{"compound": "Pb2RuSnO6", "space_group": "P4/mmm, tetragonal", "method": "PBE", "lattice parameter along the a axis [Å]": 4.025, "cell parameter along the c axis [Å]": 8.254, "D_calc [g/cm^3]": 9.069, "⟨dNN⟩ [Å]": 2.179}
{"compound": "W2MoReTe8", "space_group": "Pm, monoclinic", "system": "-0.8% (001) biaxial strain", "method": "PBE+D3(BJ)", "lattice parameter along the a axis [Å]": 6.231, "unit cell dimension b [Å]": 3.423, "cell parameter along the c axis [Å]": 13.81, "D_calc [g/cm^3]": 9.443, "⟨dNN⟩ [Å]": 2.719, "min. W–1NN distance [Å]": 2.678}
{"compound": "W3MoO12", "space_group": "Pmm2, orthorhombic", "system": "-0.75% (100) biaxial strain", "method": "PBEsol", "lattice parameter along the a axis [Å]": 5.354, "unit cell dimension b [Å]": 10.56, "cell parameter along the c axis [Å]": 3.907, "D_calc [g/cm^3]": 6.307, "⟨dNN⟩ [Å]": 1.826, "min. O–1NN distance [Å]": 1.720}
{"compound": "TaZrN2", "space_group": "P3m1", "system": "at 1.5 GPa", "method": "PBE", "lattice parameter along the a axis [Å]": 3.309, "cell parameter along the c axis [Å]": 5.966, "D_calc [g/cm^3]": 8.810, "⟨dNN⟩ [Å]": 2.037, "min. Ta–1NN distance [Å]": 1.978, "longest Ta bond length in the first coordination shell [Å]": 2.090}
{"compound": "Sn3SiC2", "space_group": "P3m1", "system": "+1.2% biaxial strain in the (0001) plane", "method": "r2SCAN+rVV10", "lattice parameter along the a axis [Å]": 3.289, "cell parameter along the c axis [Å]": 12.29, "D_calc [g/cm^3]": 5.884, "⟨dNN⟩ [Å]": 2.130, "min. C–1NN distance [Å]": 1.487, "longest C bond length in the first coordination shell [Å]": 1.487}
{"compound": "Pt3Ni4", "space_group": "C2/m, monoclinic", "system": "treated as non-magnetic", "method": "PBE", "lattice parameter along the a axis [Å]": 11.36, "unit cell dimension b [Å]": 2.694, "cell parameter along the c axis [Å]": 6.387, "D_calc [g/cm^3]": 14.87, "⟨dNN⟩ [Å]": 2.530}
{"compound": "Ce2BiO2", "space_group": "I4/mmm, tetragonal", "method": "PBEsol", "lattice parameter along the a axis [Å]": 3.974, "cell parameter along the c axis [Å]": 12.77, "D_calc [g/cm^3]": 8.584, "⟨dNN⟩ [Å]": 2.542, "min. O–1NN distance [Å]": 2.315, "longest O bond length in the first coordination shell [Å]": 2.315, "experimental value": "a = 4.034, c = 13.736 Å (diffraction)"}
{"compound": "CdZnSSe", "space_group": "Pmm2", "system": "+0.8% uniaxial strain along [001]", "method": "PBE", "lattice parameter along the a axis [Å]": 4.062, "unit cell dimension b [Å]": 4.110, "cell parameter along the c axis [Å]": 5.932, "D_calc [g/cm^3]": 4.843, "⟨dNN⟩ [Å]": 2.464, "min. Se–1NN distance [Å]": 2.488}